DFT results

## LiNi2Ga3 in P-3m1
r2SCAN results
rigidity modulus: 57 GPa
elastic modulus (E): 148 GPa

## Tm6UO12 in R-3
r2SCAN results
rigidity modulus: 66 GPa
elastic modulus (E): 175 GPa

## Yb2TlPb2 in Cmmm
r2SCAN results
rigidity modulus: 20 GPa
elastic modulus (E): 52 GPa

## Nb6GaTe in Pm-3
PBEsol results
rigidity modulus: 78 GPa
elastic modulus (E): 204 GPa

## Pd2CuZn in Fm-3m
r2SCAN results
rigidity modulus: 62 GPa
elastic modulus (E): 165 GPa

## Nd2Zr2O7 (neodymium zirconium oxide) in Fd-3m
r2SCAN results
rigidity modulus: 94 GPa
elastic modulus (E): 240 GPa
lab value: shear modulus = 86 GPa (powder), Young's modulus = 219 GPa (powder)

## KAlGeO4 in I-4
r2SCAN results
rigidity modulus: 22.5 GPa
elastic modulus (E): 59 GPa

## Ac2GaRhO6 in R-3
r2SCAN results
rigidity modulus: 45 GPa
elastic modulus (E): 124 GPa

## CaBeF4 in I41/amd
r2SCAN results
rigidity modulus: 31 GPa
elastic modulus (E): 82 GPa

## hexagonal lanthanum sesquioxide
r2SCAN results
rigidity modulus: 43 GPa
elastic modulus (E): 115 GPa

## perovskite Ti3AlC
r2SCAN results
rigidity modulus: 109 GPa
elastic modulus (E): 267 GPa
lab value: shear modulus = 83.4 GPa (powder), Young's modulus = 208.9 GPa (powder)

## HgCl2·H2O in P21
r2SCAN+rVV10 results
rigidity modulus: 4 GPa
elastic modulus (E): 12 GPa